First-principles data

MACE-MPA-0 (machine-learned potential) predicts that Ag5 Hf1 (No. 123) has a cell volume per atom of 19 Å³ per atom. HSE06+D3 predicts that GeF4 (C2/c) (+3% biaxial strain in the (010) plane) has a cell volume per atom of 16 Å³ per atom. When unstrained GeF4 (I-43m) is measured, the volume is 16.50 Å³/atom (diffraction). HSE gives Ni2 Rh1 Ru7 (No. 156) a cell volume per atom of 13 Å³ per atom. r²SCAN+D3(BJ) gives GaAlSe3 (Cmc21) (-1% uniaxial strain along [001]) a cell volume per atom of 23 Å³ per atom.